First-principles data

Q: What does LDA give for Li2PdAl intermetallic (F-43m)?
A: The volume per atom is 13.3 Å³/atom.
As measured, it has a volume of 13.72 Å³/atom (diffraction).

Q: What does r2SCAN+D3(BJ) give for AuInNI (R3m)?
A: The volume per atom is 21.4 Å³/atom.